Computed values

formula, space group, experimental value, method, remark, E_form [eV atom⁻¹]
1T-ZrS2, P-3m1, "formation enthalpy = -577.4 kJ/mol (hexagonal, 298 K)", "MACE-MPA-0 (a learned potential that was trained on PBE), at its own relaxed structure and not DFT's", -, -1.5
cubic TiBr₄, "Pa3̄, #205", formation enthalpy = -616.7 kJ/mol (298 K), r2SCAN+D3, -, -1.3
monoclinic RbPb₂Cl₅, "P2₁/c, #14", -, optB88-vdW, -, -1.6
Ni3Ti-type ZrPd₃, -, formation enthalpy = -338 kJ/mol, PBE, -, -0.8
Co2B, I4/mcm, -, r²SCAN, -, -0.2
LaIn3, Pm-3m, "formation enthalpy = -49.94 kcal/mol (AuCu3 type, 298 K, DTA)", HSE06+D3, -, -0.6
sulvanite Cu3NbSe4, P-43m, -, r2SCAN+D3, -, -0.6
orthorhombic BaV₂O₆·H₂O, "P2₁2₁2₁, #19", -, B3LYP, it relaxed far from the starting structure, -2.4
WCl4, C2/m, formation enthalpy = -443.1 kJ/mol (298 K), "r2SCAN+rVV10, corrected for spin-orbit coupling", -, -1.1
orthorhombic BiO(IO₃), "Pca2₁, #29", -, LDA, -, -1.1
rock-salt TiN, -, "formation enthalpy = -337.9 kJ/mol (fcc metal lattice, 298 K)", PBE, -, -1.7
monoclinic Cs₂Hg₃I₈, "Cm, #8", -, SCAN, -, -0.8
beryl (Be₃Al₂Si₆O₁₈), -, "formation enthalpy = -9007 kJ/mol (beryl, 298 K)", revPBE, -, -2.7
olivine-type Cd₂GeO₄, "Pnma, #62", -, optB88-vdW, -, -1.5
rhombohedral AgTaO₃, "R3c, #161", -, SCAN, -, -2.2
monoclinic RbAuCl₄, "C2/c, #15", formation enthalpy = -614 kJ/mol (isoperibol solution calorimetry), HSE06+D3, -, -1.1
monoclinic K₃Ta₂AsS₁₁, "Cc, #9", -, rVV10, -, -0.9
Co2SiO4, Pnma, "formation enthalpy = -353 kcal/mol (single crystal, 298 K)", r2SCAN+U, -, -2.1
orthorhombic Cs₂HgSe₂, "Pbam, #55", -, HSE06+D3, -, -1.0
orthorhombic TlTaS₃, "Pnma, #62", -, HSEsol, -, -0.9
FeOCl, Pmmn, formation enthalpy = -97.65 kcal/mol (298 K), r²SCAN, -, -1.4
Pt2Al3, P-3m1, formation enthalpy = -475 kJ/mol (quoted from the de Boer and Pretorius compilations), HSE06+D3, -, -1.1
CaMgSiO₄ olivine, -, "formation enthalpy = -2251.3 kJ/mol (monticellite, 298 K)", vdW-DF2, -, -3.3
ilmenite NaBiO₃, -, -, vdW-DF3-opt2, -, -1.3